DFT results

Fe3NiZr2 in P63/mmc
functional: HISS
remark: doubtful: the run may have ended in a false, metastable or unconverged electronic or spin state
DOS near EF (about ±0.4 eV): 0.496 states/eV per atom
spin polarisation in the vicinity of the Fermi level: 9.03 %
maximum atom-resolved spin moment: 3.069 μ_B

cubic Laves phase EuPt2
functional: PBEsol
DOS near EF (about ±0.4 eV): 2.646 states/eV per atom
spin polarisation in the vicinity of the Fermi level: 78.47 %
maximum atom-resolved spin moment: 6.497 μ_B
experiment: ordered moment = 7 μB (single crystal, for Eu, magnetization)

C3Ga2Ta5 in R-3m, Li_{Ga}, sublattice concentration 1/8
functional: r2SCAN
DOS near EF (about ±0.4 eV): 0.302 states/eV per atom

Al2InY in P4/mmm
functional: r2SCAN
DOS near EF (about ±0.4 eV): 0.337 states/eV per atom

CrN2W in Cm, Al_{Cr}, sublattice concentration 1/8
functional: HSE06
DOS near EF (about ±0.4 eV): 0.160 states/eV per atom
spin polarisation in the vicinity of the Fermi level: 8.17 %
M_tot per cell: 3.17 μ_B
maximum atom-resolved spin moment: 3.013 μ_B

Ga2PtZr2 in P4/mbm, Zr_{Ga}[0], 30-atom supercell
functional: MS1
DOS near EF (about ±0.4 eV): 0.464 states/eV per atom

TiWAs2 in Pmc21
functional: r2SCAN
DOS near EF (about ±0.4 eV): 0.408 states/eV per atom

Si2Ta in P3212, Pb_{Ta}, sublattice concentration 1/9
functional: r2SCAN
DOS near EF (about ±0.4 eV): 0.297 states/eV per atom

Fe2GeMn4Si in P-4m2
functional: PBEsol
remark: doubtful
DOS near EF (about ±0.4 eV): 0.646 states/eV per atom
spin polarisation in the vicinity of the Fermi level: 60.60 %
maximum atom-resolved spin moment: 2.359 μ_B

HfRu2FeC in P2/m, Zr substituting for Hf, 1 in 6
functional: r2SCAN
DOS near EF (about ±0.4 eV): 0.429 states/eV per atom

Co2Ga2V3 in R-3m, Ta_{V} (next to 4 Co, 6 Ga and 4 V), sublattice concentration 1/12
functional: PBEsol
DOS near EF (about ±0.4 eV): 1.010 states/eV per atom
spin polarisation in the vicinity of the Fermi level: 13.04 %
M_tot per cell: 7.882 μ_B
maximum atom-resolved spin moment: 0.671 μ_B

CGaNb2 MAX phase
functional: EV93
DOS near EF (about ±0.4 eV): 0.390 states/eV per atom

Cu2Ga2MgSr in C2/m, In_{Mg}, sublattice concentration 1/4
functional: PBEsol
DOS near EF (about ±0.4 eV): 0.398 states/eV per atom

Al4Ti5Zn in P4/mmm, v_{Zn}[0], 40-atom supercell
functional: r2SCAN
DOS near EF (about ±0.4 eV): 0.855 states/eV per atom

L12 Pt3Ti in Pm-3m
functional: PBEsol
DOS near EF (about ±0.4 eV): 0.768 states/eV per atom

CoIrNiW in Ama2
functional: HSE06
DOS near EF (about ±0.4 eV): 0.416 states/eV per atom
spin polarisation in the vicinity of the Fermi level: 7.86 %
maximum atom-resolved spin moment: 1.947 μ_B

CuFePt in Imm2, Fe_{Cu}[0], 27-atom supercell
functional: r2SCAN+rVV10
DOS near EF (about ±0.4 eV): 0.533 states/eV per atom
spin polarisation in the vicinity of the Fermi level: -48.38 %
M_tot per cell: 34.5 μ_B
maximum atom-resolved spin moment: 3.288 μ_B

FeGaZr4 in P4/mcc, v_{Zr}[0], 24-atom supercell
functional: LDA
DOS near EF (about ±0.4 eV): 1.202 states/eV per atom

Al2GaHf in I4/mmm, Cd_{Al}, sublattice concentration 1/18
functional: r2SCAN
DOS near EF (about ±0.4 eV): 0.307 states/eV per atom

FeGe2 in I4/mcm, Zn substituting for Ge, 1 in 16
functional: HSE06
DOS near EF (about ±0.4 eV): 0.259 states/eV per atom
spin polarisation in the vicinity of the Fermi level: 12.06 %
M_tot per cell: 17.97 μ_B
maximum atom-resolved spin moment: 2.734 μ_B

LaIn2Sn in P4/mmm
functional: r2SCAN+SOC
DOS near EF (about ±0.4 eV): 0.481 states/eV per atom

GaOZr3 in Cmcm, v_{Zr}[0] (14-fold site), 30-atom supercell
functional: LDA
DOS near EF (about ±0.4 eV): 0.599 states/eV per atom

PtSeTe in C2/m, Sb substituting for Se (site 2 of 2), 1 in 12
functional: LDA
DOS near EF (about ±0.4 eV): 0.341 states/eV per atom

beta-MnO2, Fe_{Mn}, sublattice concentration 1/8
functional: WC
DOS near EF (about ±0.4 eV): 0.321 states/eV per atom
spin polarisation in the vicinity of the Fermi level: 19.07 %
M_tot per cell: 0.699 μ_B
maximum atom-resolved spin moment: 2.479 μ_B